formula; space group; case; functional; remark; result; measured
VCsBr3; No. 194; -; GGA-PBEsol; -; "mass density 4.575 g/cc; average distance from each atom to its closest neighbor 2.827 Å; lattice parameter a 7.457 Å; c lattice constant 6.384 Å; average V-site bond length (6 nearest neighbors) 2.601 Å"; a = 7.57, c = 6.32 Å (diffraction)
rock-salt rubidium bromide; No. 225; -; GGA-PBEsol; -; "mass density 3.430 g/cc; average distance from each atom to its closest neighbor 3.421 Å; lattice parameter a 6.842 Å; average Rb-site bond length (6 nearest neighbors) 3.421 Å"; density 3.35 g/cm³ (face-centred cubic), a = 6.85 Å
TaVN2; No. 44; -; GGA-PBEsol; -; "mass density 11.26 g/cc; average distance from each atom to its closest neighbor 2.120 Å; lattice parameter a 2.847 Å; lattice parameter b 5.501 Å; c lattice constant 4.893 Å; average Ta-site bond length (6 nearest neighbors) 2.142 Å"; -
rock-salt PbSe; Fm-3m; +1.2% uniaxial strain along [001]; GGA-PBEsol; -; "mass density 8.275 g/cc; average distance from each atom to its closest neighbor 3.049 Å; minimum first-shell distance around Pb 3.049 Å; distance from lead to the furthest atom in its first coordination sphere 3.088 Å; ⟨ε_⊥⟩ -0.091 %"; unstrained PbSe (clausthalite, Fm-3m): density 8.1 g/cm³ (288 K)
GaScN2; No. 156; -; GGA-PBEsol; -; "mass density 4.646 g/cc; average distance from each atom to its closest neighbor 1.984 Å; lattice parameter a 3.358 Å; c lattice constant 5.222 Å; average Ga-site bond length (4 nearest neighbors) 1.996 Å"; -
C15 Ir2Sr; -; -; GGA-PBEsol; -; "mass density 14.06 g/cc; average distance from each atom to its closest neighbor 2.857 Å; lattice parameter a 7.640 Å; average Sr-site bond length (16 nearest neighbors) 3.203 Å"; a = 7.7 Å (C15)
B3As2Sb; No. 119; -; GGA-PBEsol; -; "mass density 5.605 g/cc; average distance from each atom to its closest neighbor 2.115 Å; lattice parameter a 3.485 Å; c lattice constant 14.83 Å; average B-site bond length (4 nearest neighbors) 2.138 Å"; -
KNbS2; P63/mmc; -; GGA-PBEsol; -; "mass density 4.170 g/cc; average distance from each atom to its closest neighbor 2.635 Å; lattice parameter a 3.419 Å; c lattice constant 15.43 Å; average K-site bond length (6 nearest neighbors) 3.055 Å"; a = 3.345, c = 16.22 Å
SnPdMgLi; No. 216; -; GGA-PBEsol; -; "mass density 6.415 g/cc; average distance from each atom to its closest neighbor 2.783 Å; lattice parameter a 6.427 Å; average Pd-site bond length (8 nearest neighbors) 2.783 Å"; a = 6.412 Å (powder X-ray diffraction)
HfSnS4; I-4; -; GGA-PBEsol; -; "mass density 4.255 g/cc; average distance from each atom to its closest neighbor 2.391 Å; lattice parameter a 5.654 Å; c lattice constant 10.39 Å; average Hf-site bond length (4 nearest neighbors) 2.387 Å"; -
Ag2S (silver sulfide); No. 224; -; GGA-PBEsol; -; mass density 5.448 g/cc; Ag2S (argentite): density 7.04 g/cm³ (given as specific gravity, natural mineral)
W (tungsten); No. 229; -2% biaxial strain in the (001) plane; GGA-PBEsol; -; "mass density 19.95 g/cc; average distance from each atom to its closest neighbor 2.709 Å; minimum first-shell distance around W 2.709 Å; distance from tungsten to the furthest atom in its first coordination sphere 2.709 Å; strain perpendicular to the (001) plane 1.628 %"; unstrained W (bcc, Im-3m): density 19.25 g/cm³ (293 K, X-ray diffraction)
fluorite calcium fluoride; -; -0.5% biaxial strain in the (001) plane; GGA-PBEsol; -; "mass density 3.268 g/cc; average distance from each atom to its closest neighbor 2.344 Å; minimum first-shell distance around F 2.344 Å; distance from fluorine to the furthest atom in its first coordination sphere 2.344 Å; strain perpendicular to the (001) plane 0.293 %"; unstrained CaF2 (Fm-3m): density 3.179 g/cm³ (single crystal, 298 K)
rock-salt cadmium sulfide; No. 225; -; GGA-PBEsol; -; "mass density 6.105 g/cc; average distance from each atom to its closest neighbor 2.698 Å; lattice parameter a 5.397 Å; minimum nearest-neighbour distance for Cd 2.698 Å"; "a = 5.464 Å (powder); CdS (P63mc): density 4.84 g/cm³ (300 K)"
AlBAs2; No. 160; -; GGA-PBEsol; -; "mass density 4.287 g/cc; average distance from each atom to its closest neighbor 2.180 Å; lattice parameter a 3.678 Å; c lattice constant 18.61 Å; mean first-shell distance at the As site 2.239 Å"; -
YB6 (yttrium hexaboride); No. 221; +4.5% biaxial strain in the (001) plane; r²SCAN; -; "mass density 3.437 g/cc; average distance from each atom to its closest neighbor 1.882 Å; minimum first-shell distance around Y 3.072 Å; distance from yttrium to the furthest atom in its first coordination sphere 3.129 Å; strain perpendicular to the (001) plane -0.528 %"; unstrained YB6 (CaB6 type, Pm-3m): density 3.64 g/cm³ (prepared by boron carbide method)
AsAlNP; No. 25; -; r²SCAN; -; "mass density 3.896 g/cc; average distance from each atom to its closest neighbor 2.083 Å; lattice parameter a 3.312 Å; lattice parameter b 4.210 Å; c lattice constant 4.490 Å; average As-site bond length (4 nearest neighbors) 2.275 Å"; -
tetragonal titanium hydride; -; -; r²SCAN; -; "mass density 3.877 g/cc; average distance from each atom to its closest neighbor 1.910 Å; lattice parameter a 3.200 Å; c lattice constant 4.174 Å; minimum nearest-neighbour distance for Ti 1.910 Å"; density 3.9 g/cm³ (tetragonal), a = 4.44 Å (ε, face-centred tetragonal, face-centred tetragonal cell, cathodically formed hydride layer)
NaInO2; R-3m; -; GGA-PBEsol; -; "mass density 5.659 g/cc; average distance from each atom to its closest neighbor 2.267 Å; lattice parameter a 3.245 Å; c lattice constant 16.39 Å; average In-site bond length (6 nearest neighbors) 2.210 Å"; a = 3.235, c = 16.35 Å (CsCl2I type)
Rb4BrCl3; No. 221; -; GGA-PBEsol; -; "mass density 3.011 g/cc; average distance from each atom to its closest neighbor 3.314 Å; lattice parameter a 6.629 Å; avg. distance from Cl to its 6 NNs 3.314 Å; avg. distance from Br to its 6 NNs 3.314 Å"; -
orthorhombic PtSi; Pnma; -; GGA-PBEsol; -; "mass density 12.48 g/cc; average distance from each atom to its closest neighbor 2.420 Å; lattice parameter a 5.578 Å; lattice parameter b 3.603 Å; c lattice constant 5.908 Å; average Pt-site bond length (10 nearest neighbors) 2.663 Å"; density 12.4 g/cm³ (orthorhombic, 298 K), a = 5.577, b = 3.587, c = 5.916 Å (diffraction, on the paper's own axes)
Zr2CP; P-3m1; -; GGA-PBEsol; -; "mass density 6.126 g/cc; average distance from each atom to its closest neighbor 2.419 Å; lattice parameter a 3.413 Å; c lattice constant 6.056 Å; average P-site bond length (6 nearest neighbors) 2.639 Å"; -
rutile-type rhodium dioxide; -; -; GGA-PBEsol; -; "mass density 7.295 g/cc; average distance from each atom to its closest neighbor 1.939 Å; lattice parameter a 4.466 Å; c lattice constant 3.078 Å; average Rh-site bond length (6 nearest neighbors) 1.955 Å"; density 7.2 g/cm³, a = 4.487, c = 3.089 Å (powder X-ray diffraction)
body-centered cubic rubidium; -; -1.6% biaxial strain in the (001) plane; GGA-PBEsol; doubtful: the k-mesh, or the interpolation on it, may be too coarse; "mass density 1.625 g/cc; average distance from each atom to its closest neighbor 4.845 Å; minimum first-shell distance around Rb 4.845 Å; distance from rubidium to the furthest atom in its first coordination sphere 4.845 Å; strain perpendicular to the (001) plane 4.237 %"; unstrained Rb (Im-3m): density 1.53 g/cm³ (at STP)
HfNbN2; P-6m2; -; GGA-PBEsol; -; "mass density 11.17 g/cc; average distance from each atom to its closest neighbor 2.232 Å; lattice parameter a 2.994 Å; c lattice constant 5.736 Å; average Nb-site bond length (6 nearest neighbors) 2.218 Å"; -
PbPdHf; No. 216; -; GGA-PBEsol; -; "mass density 12.70 g/cc; average distance from each atom to its closest neighbor 2.755 Å; lattice parameter a 6.361 Å; average Pb-site bond length (4 nearest neighbors) 2.755 Å"; -
Bi2CdO6; No. 162; -; GGA-PBEsol; -; "mass density 8.168 g/cc; average distance from each atom to its closest neighbor 2.149 Å; lattice parameter a 5.558 Å; c lattice constant 4.759 Å; average Bi-site bond length (6 nearest neighbors) 2.126 Å"; -
zinc-blende gallium antimonide; -; -2% uniaxial strain along [001]; GGA-PBEsol; -; "mass density 5.627 g/cc; average distance from each atom to its closest neighbor 2.638 Å; minimum first-shell distance around Ga 2.638 Å; distance from gallium to the furthest atom in its first coordination sphere 2.638 Å; ⟨ε_⊥⟩ 0.597 %"; unstrained GaSb (F-43m): density 5.6137 g/cm³ (single crystal, 298 K)
MgO; Fm-3m; +1.6% uniaxial strain along [001]; GGA-PBEsol; -; "mass density 3.558 g/cc; average distance from each atom to its closest neighbor 2.097 Å; minimum first-shell distance around O 2.097 Å; distance from oxygen to the furthest atom in its first coordination sphere 2.139 Å; ⟨ε_⊥⟩ -0.361 %"; unstrained MgO (periclase, Fm-3m): density 3.6 g/cm³ (298 K)
Mo2NP; No. 187; -; GGA-PBEsol; -; "mass density 8.280 g/cc; average distance from each atom to its closest neighbor 2.258 Å; lattice parameter a 2.989 Å; c lattice constant 6.142 Å; average N-site bond length (6 nearest neighbors) 2.203 Å"; -
BAlN2; No. 156; -; GGA-PBEsol; -; "mass density 3.327 g/cc; average distance from each atom to its closest neighbor 1.641 Å; lattice parameter a 2.851 Å; c lattice constant 4.665 Å; average B-site bond length (4 nearest neighbors) 1.676 Å"; -
rock-salt lanthanum phosphide; No. 225; -0.75% uniaxial strain along [001]; r²SCAN; -; "mass density 5.068 g/cc; average distance from each atom to its closest neighbor 3.013 Å; minimum first-shell distance around P 3.013 Å; distance from phosphorus to the furthest atom in its first coordination sphere 3.039 Å; ⟨ε_⊥⟩ 0.115 %"; unstrained LaP (cubic, Fm-3m): density 5.18 g/cm³ (theoretical density)